First-principles data

Formula; Space group; System; Theory; Remark; Result; observed
NbPd₂Pt; P4/mmm; -; PBEsol; -; heat of formation -0.4 eV atom⁻¹; -
AgRhS2; R-3m; -; PBEsol; without LO-TO splitting; top zone-centre optical mode 405 1/cm; -
YScIn2N4; Cm; -; PBEsol; -; electron band mass 0.16 m₀; -
lithium auride (LiAu); P4/nmm; 4/4 SL; vdW-DF2; -; volume 21 Å3/atom; -
NaLaSnO4; P4/nmm; -; r2SCAN+D3(BJ); -; volume 14 Å3/atom; -
Cs₂Li₃At₅; C2/m; under biaxial strain of +3.6% in the (100) plane, other dimensions fixed; PBEsol; -; lowest zone-center optical phonon frequency (negative if imaginary) 18.92 1/cm; -
Co₅Al₄Si; P4/mmm; -; LDA; -; calculated bandgap energy 0.0 eV; -
LiSi2P3; Imm2; +2.25% shear strain between [001] and [100]; HSE06; without LO-TO splitting; top zone-centre optical mode 536 1/cm; -
Zn₅Se₃STe; Cm; under biaxial strain of +1% in the (001) plane; PBEsol; doubtful; "direction-averaged optical dielectric constant 7.611; directionally averaged long-wavelength refractive index 2.759"; -
SrMoF₆; P312; -; N12-SX; -; largest atomic spin magnetic moment 1.719 Bohr magnetons; -
hexagonal close-packed barium; -; relaxed from Cmcm; r²SCAN; -; calculated bandgap energy 0.0 eV; Ba (Im-3m): band gap 0 eV (a metal, no gap)
ScHf₅; P6̄2m; -; r²SCAN; -; volume 23 Å3/atom; -
HfPtS3Te; P3m1; -; rVV10; -; "electronic density of states near the Fermi level (within about 0.2 eV) 0.204 states/eV per atom; polycrystalline shear modulus in the Voigt-Reuss-Hill approximation 22.07 GPa; Hill Young's modulus E_H 56.11 GPa; elastic modulus C11 119.5 GPa; elastic modulus C12 32.34 GPa; elastic modulus C13 18.69 GPa"; -
ZrSnS₄; P3̄m1; 2/2 SL; rev-vdW-DF2; -; "mean κ_lat (T = 300 K) 8.503 W/(m·K); in-plane (⊥ c) lattice thermal conductivity at 300 K 12.16 W/(m·K); phonon thermal conductivity along the c-axis at 300 K 1.189 W/(m·K); average κ_L at 300 K (isotopically pure) 8.686 W/(m·K)"; -
CdZr₂Al; P4/mmm; -; r²SCAN; -; Debye temperature from elastic constants 327.0 K; -
Sr₂CuIn₃; Cm; -; PBEsol; -; bulk modulus B 44 GPa; -
Sc4InAl; P-6m2; -; MACE-MPA-0 (machine-learned potential); without LO-TO splitting; top zone-centre optical mode 262 1/cm; -
GaAl2As3; I-4m2; -; PBEsol; -; "lowest zone-center optical phonon frequency (negative if imaginary) 76.84 1/cm; mean κ_lat (T = 300 K) 35.49 W/(m·K); in-plane (⊥ c) lattice thermal conductivity at 300 K 39.33 W/(m·K); average κ_L at 300 K (isotopically pure) 35.79 W/(m·K)"; -
LaMnGa; P4/nmm; -; PBEsol; not the ground state; net spin moment 0.8 μB/atom; -
LuBr₂Cl; P1; -; rVV10; without LO-TO splitting; top zone-centre optical mode 237 1/cm; -
TlGaSSe; C2/m; -; DD-r2SCANH; -; calculated bandgap energy 1.0 eV; -
tin disulfide (SnS₂); Pna2₁; -; DSH; -; calculated lowest direct band-gap energy E_dir 3.530 eV; SnS2 (P-3m1): smallest direct gap 2.88 eV (optical measurement)
rock salt hafnium nitride; Fm3̄m; +5.4% [001]/[110] shear strain; r²SCAN; -; "electronic density of states near the Fermi level (within about 0.2 eV) 0.285 states/eV per atom; mean Fermi velocity ⟨v_F⟩ 11.21 10⁵ m/s; E(ε) − E(0) 13.73 meV/atom; shear stress τ 7.029 GPa"; -
RuAl3; Pm-3n; -; HSE06; -; electronic density of states near the Fermi level (within about 0.2 eV) 0.253 states/eV per atom; -